Calculated properties

According to DFT-PBEsol, ordered Ga0.5Al0.5Sb (P3m1, trigonal) has a volume of 28.8 Å³/atom.
Experiment gives unstrained LuNiSb (F-43m) a volume of 20.04 Å³/atom (diffraction). According to DFT (LDA), MgAgAs-type LuNiSb (+3.6% biaxial strain in the (111) plane) has a volume of 19.9 Å³/atom.
At the DFT-PBEsol level, ordered Mg0.375Zn0.625O (Pm, monoclinic) shows a volume of 11.9 Å³/atom.
At the DFT-PBEsol level, C40 VGe2 shows a volume of 14.2 Å³/atom.
Measurements on La3AgSiS7 (P63) find a volume of 22.67 Å³/atom (293 K, diffraction). According to DFT-PBE, La3AgSiS7 (P63) has a volume of 23.2 Å³/atom.
At the PET-OMat-S (machine-learned potential) level, LaYNb2O8 (P2, monoclinic) (+0.75% biaxial strain in the (100) plane) shows a volume of 13.5 Å³/atom.
At the DFT-PBE level, Mg3SSeTe (P3m1) (-1% uniaxial strain along [11-20]) shows a volume of 27.7 Å³/atom.
According to SevenNet-l3i5 (machine-learned potential), Mg5Zn2O7 (I4/mmm, tetragonal) (-2.4% uniaxial strain along [001]) has a volume of 9.7 Å³/atom.
According to DFT-PBEsol, Ag2Hg (P6/mmm) has a volume of 18.3 Å³/atom.
At the DFT (LDA) level, MgAgAl2 (P-6m2) (at 6 GPa) shows a volume of 20.0 Å³/atom.
At the DFT-PBE level, Na4AsBr (I4/mmm, tetragonal) (-3% biaxial strain in the (001) plane) shows a volume of 27.5 Å³/atom.
At the DFT-PBEsol level, Sr3Hf2NbO9 (P-3m1, trigonal) shows a volume of 13.5 Å³/atom.
At the PW91 level, Mg6ZnSe7 (R-3m, rhombohedral) shows a volume of 20.9 Å³/atom.
Experiment gives GaN (P63mc) a volume of 11.52 Å³/atom (diffraction). According to DFT-PBE, GaN has a volume of 11.7 Å³/atom.
As measured, Li2AuGa (F-43m) at ambient pressure has a volume of 14.81 Å³/atom (diffraction). According to DFT-r2SCAN, Li2AuGa (F-43m) (at 10 GPa) has a volume of 13.2 Å³/atom.
In the lab, CuTi2S4 (Fd-3m) shows a volume of 17.89 Å³/atom (293 K, diffraction). At the DFT-r2SCAN level, thiospinel CuTi2S4 (Fd-3m, cubic) shows a volume of 17.7 Å³/atom.
Experiment gives Si (Fd-3m) a volume of 20.02 Å³/atom (298 K, diffraction). At the r2SCAN+D4 level, Si (Pm-3m, cubic) shows a volume of 15.9 Å³/atom.
Measurements on unstrained CsCdCl3 (Pm-3m) find a volume of 28.12 Å³/atom (diffraction). According to SevenNet-l3i5+D3(BJ) (machine-learned potential), cubic perovskite CsCdCl3 (-3% biaxial strain in the (001) plane) has a volume of 28.1 Å³/atom.
At the WC level, ordered Ga0.875Al0.125P0.375As0.625 (Cm, monoclinic) shows a volume of 22.2 Å³/atom.
At the DFT-PBEsol level, WMoCo6 (P-6m2) (-1% biaxial strain in the (0001) plane) shows a volume of 11.0 Å³/atom.
According to PBE+D3(BJ), IrCuAs2I2 (P2_1/c, monoclinic) has a volume of 21.4 Å³/atom.
When unstrained AlAs (F-43m) is measured, the volume is 22.67 Å³/atom (diffraction). At the GFN1-xTB (tight binding) level, wurtzite AlAs (-1.5% biaxial strain in the (0001) plane) shows a volume of 21.2 Å³/atom.
At the PBE+D3 level, Li5PH2 (P4/mmm) shows a volume of 13.1 Å³/atom.
Experimentally, unstrained LaTiO3 (Pm-3m) has a volume of 12.05 Å³/atom (diffraction). At the DFT-r2SCAN level, cubic LaTiO3 (Pm-3m) (+2.4% biaxial strain in the (001) plane) shows a volume of 12.6 Å³/atom.
According to DFT-PBE, Cu3Au-type PtNi3 (at 8 GPa) has a volume of 11.8 Å³/atom.
When Li2CdPb (F-43m) is measured, the volume is 19.97 Å³/atom (diffraction). According to DFT-r2SCAN, Li2CdPb (F-43m, cubic) has a volume of 20.6 Å³/atom.
In the lab, Ni2CuSn (Fm-3m) shows a volume of 13.05 Å³/atom (diffraction). At the SevenNet-0 (machine-learned potential) level, Ni2CuSn (R3m, rhombohedral) shows a volume of 13.4 Å³/atom.
Experiment gives Sn (I41/amd) a volume of 27.06 Å³/atom (298 K, diffraction). At the DFT (LDA) level, Sn (P63/mmc) shows a volume of 32.9 Å³/atom.
At the DFT-PBEsol level, ZnIr (Pm-3m, cubic) shows a volume of 13.4 Å³/atom.
In experiments on PdSn4 (Ccce), the volume is 23.55 Å³/atom (diffraction). According to DFT-PBEsol, PdSn4 (Ccce, orthorhombic) has a volume of 23.9 Å³/atom.
According to rigid-ion Morse (force field), ordered Sn0.5Si0.25Ge0.25O2 (Pmmm, orthorhombic) has a volume of 10.4 Å³/atom.
According to r2SCAN+D3(BJ), BiSbSeTe2 (Cm, monoclinic) (+3% biaxial strain in the (001) plane) has a volume of 33.1 Å³/atom.